Calculations on Cr1 O10 Si4 Sr1 (No. 130) with r2SCAN yield an elastic stiffness coefficient c44 of 23.16 GPa, a largest on-site spin moment of 3.182 μ_B, a Poisson's ratio from the Hill-averaged bulk and shear moduli of 0.329, a longitudinal sound velocity v_l (polycrystalline) of 6.921 km s⁻¹, a transverse sound velocity v_t of the polycrystalline aggregate of 3.494 km s⁻¹ and a Θ_D (elastic) of 488.8 K.
Calculations on ilmenite-type magnesium metagermanate (-1.5% uniaxial strain parallel to [1-100]) with DD-RSH-CAM yield a calculated bandgap of 7.88 eV. Experimentally, unstrained MgGeO3 (Pbca) has an optical gap of 5.68 eV (polycrystal, 295 K, diffuse reflectance).